DFT results

MoWS4 in C2/m, sheet, 2 layers; PBE+D3(BJ); mean nearest-neighbor separation: 2.403 Å; thickness d from the bottommost to the topmost atom: 9.216 Å; mean interlayer d-spacing: 6.073 Å
trigonal GeSb₂Te₄, (101̄1) face, 3.7 Å film; DFT (PBE); surface formation energy: 0.3 J m-2
Ag in R3̄m, (0001) face, 4.9 Å film; DFT (PBE); mean nearest-neighbor separation: 2.913 Å; distance between the top and bottom atomic planes of the slab: 2.453 Å; shortest interatomic distance: 2.913 Å
Cu₂WP₂Cl₂ in Fmm2, 2D form, 2 layers; r2SCAN+D3(BJ); mean nearest-neighbor separation: 2.265 Å; thickness d from the bottommost to the topmost atom: 8.003 Å; mean interlayer d-spacing: 5.243 Å
RuCoCu₂ in P3m1; DFT (PBEsol); V/N: 12 A^3/atom
BiSbSeTe2, Pb substituting for Bi in a sheet, 1 in 4; DFT (r2SCAN); maximum local spin moment: 0.094 μ_B
PbO in P4/nmm, 2D form, 3 layers; rVV10; conduction band minimum below the vacuum level: 2.8 eV
trigonal Ti₂C in R3̄m, (112̄0) face, 7.7 Å film; PET-MAD-S 1.6 (machine-learned potential); surface formation energy: 3.2 J m-2
BaMg₂Pb₂ in P4/nmm, (100) face, 9.9 Å film; DFT (PBEsol); work function: 3.5 eV
Hf₂TaC₃ in P3̄m1, neutral V_{C} (next to 6 Hf), 24-atom cell, from the pure elements; PET-MAD-S 1.6 (machine-learned potential); ΔEf: 1.8 eV
ordered Si₁.₇₅Ge₁.₂₅N₄ in P1; DFT (PBEsol) (remark: doubtful); formation energy from the elements: -0.8 eV atom⁻¹
YAlO3 in R-3c; DFT (r2SCAN); a: 5.259 Å; unit-cell parameter c: 12.63 Å
ordered Sn₀.₅Si₀.₅O₂ in Pc, N_{O} (site 3 of 4), 12.5% N; DFT (r2SCAN); net spin magnetic moment per cell: 1 μ_B
ordered TlAl₀.₅In₀.₅Se₂ in I4̄2m, (100) face, 12.0 Å film; DFT (r2SCAN); surface formation energy: 0.2 J m-2
ordered Sc₀.₆In₀.₄N in C2/m; PET-OMat-S (machine-learned potential); B0: 178 GPa
chalcopyrite ZnGeP2 in I-42d, neutral Zn vacancy, 32-atom cell; PBE+D3; calculated widest gap in the density of states around EF: 1.154 eV; calculated ε(lowest unoccupied) − ε(highest occupied): 0.000 eV; vs measured: undoped ZnGeP2 (I-42d): band gap 2.0 eV (single crystal, absorption edge and electroreflectance)
ordered InP₀.₆As₀.₄ in R3m; DFT (PBEsol); elastic stiffness constant C44: 26.02 GPa; ν (Hill average): 0.291; Vickers hardness (empirical model): 4.497 GPa; polycrystalline P-wave velocity: 4.447 km/s; polycrystalline transverse sound velocity: 2.412 km/s; Debye temperature from elastic constants: 268.8 K
rutile ZnF2 in P42/mnm, Cu substituting for Zn, 1 in 8; DFT (r2SCAN); substitutional energy: 2.4 eV
anti-Ruddlesden–Popper Ca₄As₂O, (100) face, 6.7 Å film; r2SCAN+rVV10; work function: 3.3 eV
Y₂Sc₂InN₅ in I4/mmm, (110) face, 4.7 Å film; r2SCAN+rVV10; conduction band minimum below the vacuum level: 2.8 eV
ScIn₃, (111) thin film, about 13 Å thick, with Al for the outermost In; DFT (PBEsol); work function: 4.2 eV
ordered In₀.₅Ga₀.₂₅Al₀.₂₅P₀.₇₅Sb₀.₂₅ in Pmm2; PET-OMat-S (machine-learned potential); V/N: 26 A^3/atom
Pt₃TeS₃Se₂ in Cm, neutral Se_{S} (site 2 of 3), 27-atom cell; r2SCAN+rVV10 (remark: doubtful); density of states within about 0.4 eV of the Fermi energy: 0.203 states/eV per atom
PbSn₄Se₅ in I4/mmm; DFT (PBEsol); a: 4.221 Å; unit-cell parameter c: 29.92 Å; density ρ: 6.708 g/cm^3; mean nearest-neighbor separation: 2.965 Å; shortest interatomic distance: 2.951 Å
In2Ga3P5 in Imm2, (100) surface, 4.0 Å film; DFT (PBE); surface formation energy: 0.5 J m-2
Hf3W3Mo2N8 in Pm; PET-OMat-S (machine-learned potential); formation energy from the elements: -0.9 eV atom⁻¹
CaBi₂ in Cmcm, (001) face, 9.1 Å film; DFT (PBEsol) (remark: doubtful); density of states within about 0.2 eV of the Fermi energy: 0.466 states/eV per atom
WSSe in P-6m2; r2SCAN+rVV10; V/N: 19 A^3/atom
WRh3 in P63/mmc, neutral W vacancy, under +1% of biaxial strain in the (0001) plane, 24-atom cell, Rh-rich; PW91 (remark: doubtful: it includes the strain energy of another functional's geometry); ΔEf: 1.8 eV
C40 TaSi2 in P6422, (0001) surface, 10.9 Å film; DFT-LDA; density of states within about 0.2 eV of the Fermi energy: 0.716 states/eV per atom
SiGe5N8 in Pm, neutral Cu interstitial, 28-atom cell, from the pure elements; DFT (r2SCAN); ΔEf: 3.7 eV
Al2S3 in R-3c, (10-10) surface, 7.0 Å film; DFT (r2SCAN); conduction band minimum below the vacuum level: 3.2 eV